Computed values

With WC, we obtain for the Sr-Ag-Bi compound SrAgBi (P6₃mc, #186) (remark: doubtful: so small a gap may close between the k-points) a calculated electronic band gap of 0.09 eV.
With HSEsol, we obtain for TeO3 (R-3c) a calculated electronic band gap of 2.85 eV. In experiments on it, the band gap is 3.25 eV (VF3-type rhombohedral (phase I, beta-TeO3), powder).
Calculations on Ga3AlP2As2 (Pmm2) (at 1.5 GPa) with DFT-PBEsol yield a calculated electronic band gap of 1.09 eV.
Calculations on SnMg₂GeAsP₃ (P1, #1) with mBJ yield a calculated electronic band gap of 2.12 eV.
With SOGGA, we obtain for BAl3P3Sb (Amm2) a calculated electronic band gap of 0.48 eV.
Calculations on magnesium lanthanum mercury phosphide (Mg₂LaHgP₃) (P6₃/mmc, #194) (+2.4% strain along the [112̄0] axis, no transverse cell relaxation) with rev-vdW-DF2 yield a calculated electronic band gap of 0.00 eV.
Calculations on La3YS4 (Cmmm) with DFT (LDA) yield a calculated electronic band gap of 0.00 eV.
With r2SCAN+SOC, we obtain for strontium manganese carbide (SrMn₂C₂) (I4/mmm, #139) a calculated electronic band gap of 0.00 eV.
Calculations on NiCoSrBaO₆ (F4̄3m, #216) with DFT-PBEsol yield a calculated electronic band gap of 0.00 eV.
With DD-r2SCANH+SOC, we obtain for cesium rubidium magnesium bromide (CsRb₂MgBr₅) (Immm, #71) (under biaxial strain of -0.75% in the (100) plane) a calculated electronic band gap of 6.79 eV.
With HSE06+D3(BJ), we obtain for yttrium indium sulfide (YInS₃) (Cmc2₁, #36) a calculated electronic band gap of 2.82 eV.
With WC, we obtain for HgHBr (P1, #1) a calculated electronic band gap of 1.82 eV.
Calculations on AgBC4N4 (P-43m) (+2.25% uniaxial strain along [111], other dimensions held) with RS-DDH yield a calculated electronic band gap of 8.23 eV.
Calculations on NbCoSi (F-43m) (+3% uniaxial strain along [111]) with BEEF-vdW yield a calculated electronic band gap of 0.86 eV.
Calculations on zirconium tantalum carbide (ZrTa₃C₄) (Pm3̄m, #221) with HISS+SOC yield a calculated electronic band gap of 0.00 eV.
Calculations on Ga₅InP₅Sb (P3m1, #156) (+2.4% biaxial strain in (0001), no Poisson relaxation) with DFT-HSE06 yield a calculated electronic band gap of 0.37 eV.
With DFT-HSE06, we obtain for CoAgInSe3 (Cm) (remark: not the ground state) a calculated electronic band gap of 1.04 eV.
Calculations on kesterite CZTS (+3% strain along the [001] axis, no transverse cell relaxation) with WC (remark: doubtful: the gap is so narrow that the bands may be crossed or inverted) yield a calculated electronic band gap of 0.13 eV.
Calculations on CdHgSTe (R3m, #160) with DFT-PBEsol yield a calculated electronic band gap of 0.00 eV.
Calculations on calcium zirconium selenide (Ca₆ZrSe₈) (Fm3̄m, #225) (+2.4% biaxial strain in (111), no Poisson relaxation) with DFT-HSE06 yield a calculated electronic band gap of 2.58 eV.
Calculations on Ba2AsPS6 (R3) (on the lattice of Ca2AsPS6) with LDA+SOC yield a calculated electronic band gap of 0.94 eV.
Calculations on Zn3STe2 (P3m1) with HSE12s+SOC yield a calculated electronic band gap of 1.13 eV.
Calculations on the Mg-Cu-Ni-Al compound MgCuNiAl (F4̄3m, #216) with HISS yield a calculated electronic band gap of 0.00 eV.
With DFT-HSE06, we obtain for IrPtSi (F-43m) a calculated electronic band gap of 0.00 eV.
With HSE06+D3(BJ), we obtain for SiP (silicon phosphide) (P3̄m1, #164) (under biaxial strain of -2% in the (0001) plane) a calculated electronic band gap of 1.13 eV. Measurements on unstrained SiP (Cmc21) find a band gap of 1.71 eV.
With PBEsol+SOC, we obtain for YLuCo2C2 (Fmmm) a calculated electronic band gap of 0.00 eV.
Calculations on potassium titanium ruthenium fluoride (K₂TiRuF₆) (Fm3̄m, #225) with DFT-PBEsol (remark: doubtful: the gap is so narrow that the bands may be crossed or inverted) yield a calculated electronic band gap of 0.09 eV.
With r2SCAN+D3(BJ), we obtain for the Sr-Ca-Al compound SrCaAl (P4/nmm, #129) a calculated electronic band gap of 0.00 eV.
With DFT-r2SCAN, we obtain for zinc silicate-II a calculated electronic band gap of 3.40 eV. Measurements on Zn2SiO4 (willemite, R-3) find a band gap of 5.4 eV.
With r2SCANh, we obtain for magnesium beryllium selenide (Mg₇BeSe₈) (P3m1, #156) a calculated electronic band gap of 3.91 eV.
Calculations on the La-Hf-Cd-In compound LaHf₂Cd₃In₆ (C2/m, #12) (lattice fixed to that of LaHf₂Zn₃In₆) with DFT-PBEsol yield a calculated electronic band gap of 0.00 eV.
Calculations on gamma-indium monoselenide (pressurized to 4 GPa) with DFT (LDA) yield a calculated electronic band gap of 0.32 eV. As measured, InSe (γ, R3m) at ambient pressure has a band gap of 1.25 eV (single crystal, 298 K, PL peak energy, exfoliated multilayer flake about 20 nm thick, photoluminescence).